{"formula": "Sr4Zn", "sg": "I4/m", "xc": "HSEsol", "calculated band gap [eV]": 0.00}
{"formula": "4H-ZnS", "experiment": "band gap 3.85 eV (4H)", "xc": "MN15", "calculated band gap [eV]": 4.91}
{"formula": "InB4NAs4", "sg": "R3m", "case": "+2.4% biaxial strain in the (10-10) plane, other dimensions held", "xc": "DFT-HSE06", "calculated band gap [eV]": 0.67}
{"formula": "alpha-cristobalite GaPO4", "experiment": "GaPO4 (P3121): band gap 7.1 eV", "xc": "r2SCAN0+SOC", "calculated band gap [eV]": 7.78}
{"formula": "Au7Pd2", "sg": "P-31m", "xc": "DFT-r2SCAN", "calculated band gap [eV]": 0.00}
{"formula": "TiMgN2", "sg": "R-3m", "case": "+3% biaxial strain in the (0001) plane, other dimensions held", "xc": "DFT-HSE06", "calculated band gap [eV]": 1.48}
{"formula": "Cu4ScMg", "sg": "F-43m", "xc": "N12-SX", "calculated band gap [eV]": 0.00}
{"formula": "Pb2Pt2Pd", "sg": "R-3m", "xc": "TPSS", "calculated band gap [eV]": 0.00}
{"formula": "Zn2Zr3O8", "sg": "C2/m", "xc": "PBE0", "calculated band gap [eV]": 5.82}
{"formula": "MnFe2Si", "sg": "Fm-3m", "case": "-0.75% uniaxial strain along [001]", "xc": "DFT-HSE06", "calculated band gap [eV]": 0.00}
{"formula": "InLi2CaS4", "sg": "I-42m", "case": "on the lattice of CaAg2InS4", "xc": "DFT-HSE06", "calculated band gap [eV]": 0.00}
{"formula": "GaAgCd2Te4", "sg": "I-42m", "case": "on the lattice of Mg2AgGaTe4", "xc": "DFT-PBEsol", "calculated band gap [eV]": 0.48}
{"formula": "Mg2Si", "sg": "Fm-3m", "experiment": "band gap 0.77 eV (extrapolated to 0 K)", "xc": "r2SCAN+D4", "calculated band gap [eV]": 0.43}
{"formula": "Sc2ZnSi2", "sg": "P4/mbm", "xc": "HSEsol", "calculated band gap [eV]": 0.00}
{"formula": "TlCa2IO6", "sg": "R3", "xc": "DFT-HSE06", "calculated band gap [eV]": 3.88}
{"formula": "TlBaS6I", "sg": "P-6m2", "xc": "DFT-HSE06", "calculated band gap [eV]": 0.00}